Computed values

DD-PBE0 gives C22H18O2 in P-1 (at 2 GPa) a theoretical band gap of 4.12 eV.
HSE06 gives monoclinic GaCaF$_5$ in C2/m, #12 a theoretical band gap of 8.40 eV.
LDA predicts that tetragonal Fe$_5$Ge in P4/mmm, #123 has a theoretical band gap of 0.00 eV.
HSE06+D3(BJ) predicts that orthorhombic ScHSSe in Cmc2$_1$, #36 has a theoretical band gap of 1.92 eV.
HSE06 predicts that cubic CuV$_7$ in Im$\bar{3}$m, #229 has a theoretical band gap of 0.00 eV.
PBEsol gives tetragonal W$_5$Ti$_4$Ta in P4/mmm, #123 a theoretical band gap of 0.00 eV.
HSE06 predicts that ZrSnSe4 in Imm2 has a theoretical band gap of 0.91 eV.
PBE0@PBE predicts that trigonal ordered Mg$_{0.5}$Cd$_{0.5}$Se in P3m1, #156 has a theoretical band gap of 2.94 eV.
HSE06 predicts that trigonal Al$_2$YLa$_3$O$_9$ in P3m1, #156 has a theoretical band gap of 3.66 eV.
HSE12 predicts that Ag8Ge in I4/mmm (on the lattice of Pd8Ge) has a theoretical band gap of 0.00 eV.
v2-sregTM predicts that orthorhombic PdSr$_2$RaO$_5$ in Immm, #71 (ε_[010] = +1.6%, uniaxial) has a theoretical band gap of 0.00 eV.
HSE06+D3 gives tetragonal CO$_2$ in P4$_2$/mnm, #136 (pressurized to 2 GPa) a theoretical band gap of 8.42 eV.
HSE06 gives trigonal Sn$_3$Se$_2$Te in P$\bar{3}$m1, #164 (keeping the Ge$_3$Se$_2$Te lattice) a theoretical band gap of 0.00 eV.
vdW-DF-cx predicts that hexagonal In$_2$AuIrMg$_4$ in P$\bar{6}$m2, #187 has a theoretical band gap of 0.00 eV.
HLE16 gives tetragonal In$_2$Sr$_3$O$_6$ in I4/mmm, #139 a theoretical band gap of 2.19 eV.
When GeS0.25Se0.75 (alloy, Pnma) is measured, the band gap is 1.27 eV (nanostructure, diffuse reflectance). GW (G0W0 from PBE) gives monoclinic ordered GeS$_{0.25}$Se$_{0.75}$ in Pm, #6 (ε_[010] = +1%, uniaxial) a theoretical band gap of 1.34 eV.